DFT results

Crystal & Symmetry & experimental value & Functional & Remark & Result \\
\hline
Y$_2$Al & I4/mcm & Y2Al (Pnma): density 4.344 g/cm³ (X-ray density) & r²SCAN & - & mass density 4.006 g cm⁻³; average nearest-neighbour interatomic distance 3.140 Å; lattice parameter a 7.310 Å; c-axis length 6.354 Å; Al-site bond length averaged over the 10 nearest neighbours 3.148 Å \\
LiScO$_2$ & I-42d & - & r²SCAN & - & mass density 2.820 g cm⁻³; average nearest-neighbour interatomic distance 1.994 Å; lattice parameter a 4.538 Å; c-axis length 9.596 Å; Sc-site bond length averaged over the 4 nearest neighbours 1.984 Å \\
TiS$_3$ & P2$_1$/m & density 3.25 g/cm³ (x-ray), a = 4.973, b = 3.405, c = 8.815 Å (powder XRD at room temperature, on the paper's own axes) & r²SCAN+D3(BJ) & - & mass density 3.248 g cm⁻³; average nearest-neighbour interatomic distance 2.242 Å; lattice parameter a 4.977 Å; b 3.399 Å; c-axis length 8.780 Å; conventional unit-cell parameter β 97.29 ° \\
Cd$_2$MgS$_2$Te & I-4m2 & - & HSE & - & mass density 4.453 g cm⁻³; average nearest-neighbour interatomic distance 2.566 Å; lattice parameter a 4.301 Å; c-axis length 17.77 Å; Mg-site bond length averaged over the 4 nearest neighbours 2.484 Å \\
TaNb$_3$Ni$_2$ & Fmm2 & - & r²SCAN & - & mass density 10.27 g cm⁻³; average nearest-neighbour interatomic distance 2.563 Å; lattice parameter a 4.853 Å; b 8.723 Å; c-axis length 8.816 Å; Nb-site bond length averaged over the 15 nearest neighbours 2.988 Å \\
Sn$_3$SeS$_5$ & R3 & - & r²SCAN+D3(BJ) & - & mass density 4.656 g cm⁻³; average nearest-neighbour interatomic distance 2.581 Å; lattice parameter a 6.384 Å; c-axis length 18.05 Å; Sn-site bond length averaged over the 6 nearest neighbours 2.593 Å \\
ZnN$_2$ & C2/m & - & r²SCAN & doubtful & mass density 3.700 g cm⁻³; c-axis length 6.223 Å \\
BaSr$_3$Ag$_4$In$_4$ & Pm & - & r²SCAN & - & mass density 6.278 g cm⁻³; average nearest-neighbour interatomic distance 3.043 Å; lattice parameter a 8.154 Å; b 5.032 Å; c-axis length 8.337 Å; conventional unit-cell parameter β 93.51 ° \\